Calculated properties

DFT (PBEsol) predicts that Na2O [Fm-3m] (remark: without LO-TO splitting) has an ω_max(Γ) of 281 cm^-1. DFT (r2SCAN) predicts that epsilon-TiH2 [I4/mmm] (+2.25% shear strain between [001] and [110]) (remark: without LO-TO splitting) has an ω_max(Γ) of 1411 cm^-1. DFT (PBEsol) gives rock-salt calcia (at a pressure of 20 GPa) (remark: without LO-TO splitting) an ω_max(Γ) of 368 cm^-1. In the lab, CaO (Fm-3m) at ambient pressure shows a highest zone-centre phonon of 295 cm⁻¹ (infrared dielectric response). DFT (r2SCAN) gives beta-Sn [I41/amd] (remark: without LO-TO splitting) an ω_max(Γ) of 126 cm^-1. Experimentally, it has a highest zone-centre phonon of 125.1 cm⁻¹ (beta-Sn, body-centred tetragonal, 300 K, Raman scattering).